AlAsInSb(11-20) slab in R3m, #160, thickness t = 4.3 Å by DFT (LDA) -> electron affinity χ 3.92 eV
Mg6SiSn2 in Immm, (001) surface, 14.0 Å film by DFT (LDA) -> electron affinity χ 3.93 eV
WZ AsIn(10-10) slab, thickness t = 7.5 Å by DFT (LDA) -> electron affinity χ 4.45 eV; vs measured: AsIn (F-43m): electron affinity = 4.9 eV
KO4I in I41/a, (001) surface, 9.7 Å film by DFT-PBE -> electron affinity χ 5.34 eV
6H-CdI2 in P-3m1, #164, 2D sheet, 4-layer stack by HSE06+D3(BJ) -> electron affinity χ 3.75 eV
GaInP2(100) slab in Pmn21, #31, thickness t = 8.0 Å by PBE+D3(BJ) -> electron affinity χ 3.91 eV
GaLiS2(11-20) slab in R3m, #160, thickness t = 9.0 Å by HSE06@PBE -> electron affinity χ 3.79 eV
CsI(110) slab in Fm-3m, #225, thickness t = 13.5 Å by SCAN -> electron affinity χ 1.25 eV; vs measured: CsI (Pm-3m): electron affinity = 0.1 eV